First-principles data

intermetallic Co₂NiPt₃ (P-3m1); GGA-PBE; magnetic moment per atom 0.94 μ_B/atom
iron monoaluminide (Pm-3m); GGA-PBE; cell parameter a 2.883 angstrom; mass density 5.741 g/cm³; mean nearest-neighbour distance 2.497 angstrom; minimum first-shell distance around Fe 2.497 angstrom; first-shell Fe bond distance (max.) 2.497 angstrom; vs expt.: a = 2.9 Å (CsCl type), density 5.37 g/cm³ (ordered bcc)
cadmium mercury zinc selenide Cd₃Hg₃Zn₂Se₈ (Cmm2), +2.4% biaxial strain in the (001) plane; GGA-PBEsol; cell parameter a 8.669 angstrom; unit cell dimension b 8.670 angstrom; length of lattice vector c 11.55 angstrom; mass density 6.508 g/cm³; mean nearest-neighbour distance 2.539 angstrom; minimum first-shell distance around Zn 2.470 angstrom
VSeTe (R3m); PBE+D3(BJ); cell volume per atom 21.5 Å^3/atom
intermetallic NiCu (P-6m2); LDA (remark: doubtful); density of states N(E) averaged over approximately EF ± 0.2 eV 0.898 states/eV per atom; spin polarization P close to the Fermi level -18.97 %
rock-salt NbC (Fm-3m); GGA-PBE; cell volume per atom 11.3 Å^3/atom; vs expt.: volume 11.16 Å³/atom (diffraction)
intermetallic CoNiAl (P3m1), -1.5% biaxial strain in the (10-10) plane; GGA-PBEsol; length of lattice vector c 5.757 angstrom; mass density 7.138 g/cm³; mean nearest-neighbour distance 2.428 angstrom; minimum first-shell distance around Co 2.425 angstrom; first-shell Co bond distance (max.) 2.617 angstrom; lattice strain Δd/d0 of the (10-10) planes 1.353 %
BaCdAs₂O₇ (P-1), +3% biaxial strain in the (001) plane; GGA-PBEsol; cell parameter a 5.996 angstrom; unit cell dimension b 7.545 angstrom; length of lattice vector c 7.557 angstrom; mass density 5.110 g/cm³; mean nearest-neighbour distance 1.853 angstrom; minimum first-shell distance around As 1.692 angstrom; vs expt.: BaCdAs2O7 (P-1): a = 5.811, b = 7.295, c = 7.72 Å (single crystal, single-crystal X-ray diffraction, on the paper's own axes)